Simulation summary

Hf2YN3 [No. 164], -1% uniaxial strain parallel to [0001]; LDA; theoretical energy band gap 0.0 eV
LuBi2O4F [No. 12]; BEEF-vdW; theoretical energy band gap 2.5 eV
In2Cu2Co2TiZr [No. 115]; r²SCAN (remark: without LO-TO splitting); maximum zone-center phonon frequency (no LO-TO splitting) 237 cm-1
2H-WS2 [P63/mmc], +1.5% biaxial strain in the (0001) plane; rev-vdW-DF2; average volume per atom 18 Å³ per atom; vs experiment: unstrained WS2 (P63/mmc): volume 17.68 Å³/atom (diffraction)
HfTiB4 [P6/mmm], 2 + 2 superlattice; HSE; average volume per atom 9 Å³ per atom
Ag2TeI6 [No. 148]; PET-OMat-S+D3(BJ) (machine-learned potential); average volume per atom 34 Å³ per atom
Pt3Sc2Ca [No. 123]; MACE-MPA-0 (machine-learned potential); formation enthalpy -1.1 eV per atom
Al5C3N [No. 186], (0001)-plane biaxial strain: +2%, cell clamped out of plane; PET-MAD-S 1.6+D3(BJ) (machine-learned potential); energy difference ΔE with respect to the unstrained lattice 11.46 meV/atom; mean in-plane normal stress in the tension-positive convention 7.939 GPa
In2BiRbI6 [No. 146]; MACE-MPA-0 (machine-learned potential); stiffness matrix element C11 11.68 GPa; stiffness matrix element C12 11.45 GPa; stiffness matrix element C13 8.06 GPa; stiffness matrix element C33 10.29 GPa; stiffness matrix element C44 3.36 GPa
In2AgSb [No. 8]; GGA-PBEsol; formation enthalpy 0.1 eV per atom
Al2Ba2Se5 [No. 164]; HSE06+D3; average volume per atom 30 Å³ per atom
Al2PtIr [No. 225]; GGA-PBEsol; density of states N(E) averaged over approximately EF ± 0.2 eV 0.599 states/eV per atom; mean Fermi velocity ⟨vF⟩ 5.084 10⁵ m/s; unscreened plasma energy averaged over polarisation directions 6.460 eV; orientationally averaged ρλ figure of merit 7.968 10⁻¹⁶ Ω m²
TiSiC2 [No. 160]; TASK; hole conductivity effective mass (directional harmonic mean) 1.274 m_e
Ni4CaSiP2 [No. 123]; GGA-PBEsol; formation enthalpy -0.8 eV per atom
AuInPd2 [Pmm2]; LDA; density of states N(E) averaged over approximately EF ± 0.2 eV 0.361 states/eV per atom; mean Fermi velocity ⟨vF⟩ 6.989 10⁵ m/s
In3GaN4 [P-4m2]; GGA-PBEsol; formation enthalpy -0.1 eV per atom
Hf3MgN4 [No. 221]; LDA; average volume per atom 11 Å³ per atom
BiAgSeF2 [No. 63]; PBE0+SOC; highest Γ-point phonon frequency of the simulation cell 371.6 cm-1
HfLa2MgO6 [No. 148]; r²SCAN (remark: without LO-TO splitting); maximum zone-center phonon frequency (no LO-TO splitting) 718 cm-1
Zn2CdSeTe2 [No. 119]; GGA-PBEsol; formation enthalpy -0.4 eV per atom
MnPtS4 [No. 10]; r2SCAN+rVV10+SOC (remark: not the ground state); theoretical energy band gap 0.2 eV
Ca4NPTe [No. 63]; HSE; theoretical energy band gap 1.5 eV
Ba4SbTe2Cl [No. 139]; r2SCAN+D3(BJ); formation enthalpy -2.0 eV per atom
InZrHf [No. 129]; GGA-PBEsol; bulk modulus K 101 GPa